alpha-quartz SiO2 [P3_221] / DD-r2SCANH / calculated band gap 10.5 eV; vs experiment: optical gap = 9.65 eV (low-loss EELS onset)
MgBeC4 [Cmmm] / HSE12 / calculated band gap 3.6 eV
SrAg2SiS4 [I222], in the unit cell of BaAg2SiS4 / HSE / calculated band gap 1.8 eV; vs experiment: unstrained SrAg2SiS4 (tetragonal, I-42m): band gap = 2.08 eV
MoCoRh5Ga [Pmmm] / PBEsol+SOC / calculated band gap 0.0 eV
SnHfGe2 [P3m1] / HSE / calculated band gap 0.3 eV
NbNiSn [F-43m], at p = 4.5 GPa / LDA / calculated band gap 0.0 eV
Li3N [Pm-3m], uniaxial strain ∥ [001]: +1% / HSE / calculated band gap 1.7 eV; vs experiment: unstrained Li3N (P6/mmm): band gap = 2.2 eV (300 K)
CdTaN2 [I4_1/amd] / HSE / calculated band gap 0.0 eV